compound; space group; system; observed; method; remark; result
trigonal La2Au6Tl; P-3m1, #164; -; -; DFT (PBEsol); -; "elastic stiffness constant C33 144.5 GPa; elastic stiffness constant C44 34.86 GPa; ν (Hill average) 0.411; polycrystalline longitudinal elastic wave velocity v_l 2.979 km/s; v_t (polycrystal) 1.159 km/s; Debye temperature from elastic constants 139.2 K"
K2HgSiSe4; I-42m; -; -; DFT (PBEsol); -; volume 26.7 A^3/atom
orthorhombic CsRb3P2Br10; Pmm2, #25; -; -; DD-PBE0; -; calculated E_gap 4.16 eV
triclinic ReTe2Cl12; P-1, #2; +1.2% uniaxial strain along [001]; -; r²SCAN+rVV10; -; "largest single-site spin moment (m_max) 2.395 μ_B; elastic strain energy 0.133 meV/atom; uniaxial tensile stress (negative in compression) 0.258 GPa"
tetragonal CaTiO3; -; -0.75% uniaxial strain along [110]; unstrained CaTiO3 (orthorhombic perovskite, Pnma): smallest direct gap = 3.5 eV (Gamma-Gamma, approximate); DFT (r2SCAN); -; calculated direct band gap 2.769 eV
LiZrRhPb; F-43m; -; -; PET-OMat-S (machine-learned potential); -; "polycrystalline longitudinal elastic wave velocity v_l 4.338 km/s; v_t (polycrystal) 2.313 km/s; Debye temperature from elastic constants 295.2 K"
orthorhombic Nb4WCr3N4; Amm2, #38; -0.5% uniaxial strain along [100]; -; PBEsol+DMFT; -; "highest long-lived on-site d-electron moment in the paramagnetic (PM) phase 0.098 μ_B; maximum instantaneous local moment of a d shell 1.941 μ_B; quasiparticle mass enhancement 1.176"
triclinic C10H8Br2Cl2N2Pd; P-1, #2; at 1 GPa; -; vdW-DF-C09; doubtful; electron effective mass m* 6.91 m_e
orthorhombic SnGe2Si5; Pmm2, #25; -; -; DFT (r2SCAN); -; "length of lattice vector a 3.976 angstrom; cell length b 3.980 angstrom; unit-cell parameter c 11.30 angstrom; D_calc 3.755 g/cm³; average nearest-neighbor distance 2.418 angstrom"
trigonal AsS2; P-3m1, #164; -; -; DFT (PBEsol); -; "D_calc 3.863 g/cm³; average nearest-neighbor distance 2.455 angstrom; length of lattice vector a 3.420 angstrom; unit-cell parameter c 5.899 angstrom; average distance from the S site to its 6 nearest neighbors 2.938 angstrom"
triclinic C2H18CdN2O12S2; P-1, #2; -; -; HSE06+D3; -; largest O–ligand distance in the first coordination shell 1.480 angstrom
ZrVSnS6; P3m1; -; -; r²SCAN0; -; largest single-site spin moment (m_max) 1.246 μ_B
HgSn2Se3; I4/mmm; -; -; hybrid DFT (HSE06); -; DOS near E_F (about ±0.2 eV) 0.254 states/eV per atom
tetragonal PbWF6; I4/m, #87; -; -; LAK; -; DOS near E_F (about ±0.2 eV) 1.933 states/eV per atom
HfTaTeSSe2; C2/m; -1.6% biaxial strain in the (010) plane; -; DFT (LDA); -; calculated E_gap 0.00 eV
cubic VSn; P213, #198; -; -; DFT (r2SCAN); -; "D_calc 7.971 g/cm³; average nearest-neighbor distance 2.649 angstrom; length of lattice vector a 5.209 angstrom; average distance from the Sn site to its 13 nearest neighbors 2.991 angstrom"
IrNiSi; P4/nmm; at 3 GPa; -; DFT (PBEsol); -; DOS near E_F (about ±0.2 eV) 0.768 states/eV per atom
tetragonal Ti2Mn2VFeAl2; P-4m2, #115; -; -; PET-OMat-S (machine-learned potential); -; incompressibility 125 GPa
monoclinic Sn2SSe3; C2/m, #12; C2/m order with 39% unlike pairs; -; r²SCAN+D3(BJ); -; calculated E_gap 1.81 eV
orthorhombic NbNi2Al8; Immm, #71; -; -; PBEsol+DMFT; -; "highest long-lived on-site d-electron moment in the paramagnetic (PM) phase 0.086 μ_B; maximum instantaneous local moment of a d shell 1.714 μ_B; quasiparticle mass enhancement 1.087"
orthorhombic Ga3P2As; Immm, #71; -; -; DFT (r2SCAN); -; volume 17.5 A^3/atom
HfAg5; P4/mmm; -; -; hybrid DFT (HSE06); -; DOS near E_F (about ±0.2 eV) 0.498 states/eV per atom
orthorhombic Zr2CoNi; Amm2, #38; -; -; EAM (force field); doubtful: it relaxed to a cell whose proportions differ from the given one's by over 8%; volume 16.0 A^3/atom
trigonal BaAlAsPO8; P3m1, #156; -; -; DFT (r2SCAN); -; volume 14.2 A^3/atom
SrZn2O3; Immm; -; -; MGGAC; -; electron effective mass m* 0.31 m_e
tetragonal MgAg2HfSe4; I-4, #82; -; -; PET-OMat-S (machine-learned potential); -; incompressibility 45 GPa
tetragonal LuGa3; I4/mmm, #139; -; LuGa3 (Pm-3m): formation enthalpy = -209 kJ/mol (high-temperature direct synthesis calorimetry); hybrid DFT (HSE06); doubtful: it includes the strain energy of another functional's geometry; ΔH_f -0.46 eV atom⁻¹
CaMnPH; P63mc; -; -; hybrid DFT (HSE06); not the ground state; total magnetic moment per atom 1.21 Bohr magnetons per atom
PbGeO3; Pmmn; -; -; rev-vdW-DF2; without LO-TO splitting; highest Γ-point phonon frequency 788 cm^-1
C6H5BrN2; P-1; at 4 GPa; -; rVV10; doubtful; directional harmonic mean hole mass ⟨1/m_h*⟩⁻¹ 5.478 m_e
rhombohedral Sb3Al2P3As2; R3m, #160; -; -; TASK; -; DOS near E_F (about ±0.2 eV) 0.279 states/eV per atom
tetragonal Sb3Se3O2; I4/mmm, #139; -; -; r²SCAN+D3(BJ); -; calculated E_gap 0.00 eV